DFT results

revTPSS predicts that a 2D form of SnYSbTe4 (on the lattice of SnBiSbTe4) has a calculated minimum vertical band gap of 0.631 eV.

GGA-PBEsol gives Ba2Hf2N3F3 (P-4m2) a formation energy per atom of -2.39 eV/atom.

GGA-PBE predicts that FeCoPdB (I-4) has a lattice constant a of 8.846 Å and a unit cell dimension c of 4.430 Å.

WC gives a 2D form of GeSb2Se2Te2 (remark: doubtful) an IP of 5.81 eV.

DFT-LDA gives rocksalt indium(II) selenide (remark: doubtful: it includes the strain energy of another functional's geometry) a relative energy vs. the R3m polymorph of 25.89 meV/atom.

PBE+D3(BJ) predicts that ordered BiI0.5Br0.5 (Cm) (+4.5% shear strain between [100] and [010]) has a calculated bandgap energy of 0.39 eV. As measured, BiI0.5Br0.5 (alloy, C2/m) has a band gap of 0.1 eV (77 K, laser ARPES on cleaved).

GGA-PBE predicts that CsLiPb2Cl6 (P4/mmm) has a lattice constant a of 5.689 Å, a unit cell dimension c of 11.41 Å, a density of 3.448 g/cc, an avg. NN distance rNN of 3.057 Å, a shortest bond length from Pb to its first coordination sphere of 2.789 Å and a first-shell Pb bond distance (max.) of 2.916 Å.

GGA-PBE gives Ag3IBr2 (P-3m1) an elastic modulus C33 of 46.82 GPa and an elastic modulus C44 of 9.34 GPa.

GGA-PBEsol gives Cs4Au6S5 (P31m) (+0.5% uniaxial strain along [0001]) a V/N of 32.3 Å³ per atom. As measured, unstrained Cs4Au6S5 (P31m) has a volume of 32.04 Å³/atom (diffraction).

WC gives ZrNiSi2 (P4/mmm) (on the lattice of TiNiSi2) a density of states within about 0.2 eV of the Fermi energy of 0.396 states/eV per atom, an average Fermi velocity of 5.144 10⁵ m/s and a maximum local spin moment of 0.000 μ_B.

SCAN gives Ti3VSi8 (Amm2) (-2.4% biaxial strain in the (001) plane, other dimensions held) a density of states within about 0.4 eV of the Fermi energy of 0.319 states/eV per atom.

GGA-PBEsol predicts that rutile hafnium(IV) oxide (+2.4% uniaxial strain along [100]) has a V/N of 12.4 Å³ per atom. Experiment gives unstrained HfO2 (P21/c) a volume of 11.53 Å³/atom (diffraction).

PBE+D3(BJ) gives In3GaSe2S2 (P3m1) (-3% biaxial strain in the (0001) plane) a frequency of the lowest Γ-point optical mode (negative values denote imaginary frequencies) of 17.31 1/cm.

GGA-PBE predicts that Ta2NbCN2 (Cm) (Cm order with 44% unlike pairs) has a formation energy per atom of -0.89 eV/atom.

GGA-PBEsol predicts that GeTe (Pnma) (remark: doubtful) has a V/N of 25.8 Å³ per atom. Experiment gives GeTe (Fm-3m) a volume of 26.81 Å³/atom (diffraction).

optB86b-vdW gives NaHF2 (R-3m) (-3.6% uniaxial strain along [0001]) a V/N of 11.9 Å³ per atom. In experiments on unstrained NaHF2 (R-3m), the volume is 11.98 Å³/atom (diffraction).

HSE06@PBE predicts that a 2D form of WSe2 (tungsten(IV) selenide) has an IP of 5.23 eV.

DFT-LDA gives Al3V2As3 (R32) (on the lattice of In3V2As3) a density of states within about 0.2 eV of the Fermi energy of 0.583 states/eV per atom, a spin polarization near the Fermi level of 33.29 % and a maximum local spin moment of 2.377 μ_B.

optB88-vdW predicts that Cr2Au (I4/mmm) (remark: doubtful) has a density of states within about 0.2 eV of the Fermi energy of 1.190 states/eV per atom and an average Fermi velocity of 2.657 10⁵ m/s.

GGA-PBE predicts that Nowotny–Juza lithium zinc phosphide has a V/N of 15.9 Å³ per atom. As measured, it has a volume of 16.08 Å³/atom (diffraction).

PBE+D3(BJ) gives Sb2Te3 (diantimony tritelluride) (R-3m) (at 2 GPa) a frequency of the lowest Γ-point optical mode (negative values denote imaginary frequencies) of 57.19 1/cm.

GLLB-SC predicts that Tl3SbTe3 (R3m) (+4.5% shear strain between [1-100] and [0001]) has a calculated minimum vertical band gap of 1.383 eV.

GGA-PBE predicts that Rb3Cl2Br (P-3m1) has a formation energy per atom of -1.86 eV/atom.

DFT-LDA gives B1 scandium monosulphide a V/N of 16.5 Å³ per atom. As measured, it has a volume of 17.23 Å³/atom (diffraction).

GGA-PBEsol gives K2SnGeCl6 (Pm) (-1.5% biaxial strain in the (100) plane) a V/N of 28.8 Å³ per atom.

GGA-PBEsol gives FeNi3B2 (Fmm2) (+1.5% biaxial strain in the (100) plane) a magnetic moment per atom of 0.38 μB per atom.

Buckingham (force field) predicts that TiO2 (titanium(IV) oxide) (P6222) (-2% biaxial strain in the (10-10) plane) has an E(ε) − E(0) of 3.095 meV/atom and an average of the two in-plane principal stresses (tension taken as positive) of -1.137 GPa.

SevenNet-0 (machine-learned potential) gives YIn3Te4 (I422) a formation energy per atom of -0.54 eV/atom.

GGA-PBEsol predicts that CuS (copper(II) sulphide) (P42/mmc) (+3% biaxial strain in the (001) plane, other dimensions held) (remark: doubtful) has an average of the two in-plane principal stresses (tension taken as positive) of 4.393 GPa.

GW (G0W0 from LDA) predicts that zincblende zinc monosulfide (+4.5% shear strain between [110] and [001]) has a calculated minimum vertical band gap of 3.239 eV. In the lab, unstrained ZnS (F-43m) shows a band gap of 3.7 eV (295 K, optical transmission).

PBE0 predicts that Ge2N2O (Cmc21) has a calculated bandgap energy of 4.86 eV.

DFT-LDA gives Cs3Bi (tricesium bismuthide) (Fm-3m) (at 2 GPa) a lattice constant a of 8.616 Å, a density of 6.312 g/cc, an avg. NN distance rNN of 3.731 Å and an average Bi-site bond length (8 nearest neighbors) of 3.731 Å. Experimentally, Cs3Bi (phase not stated) at ambient pressure has a density of 5 g/cm³ (X-ray density).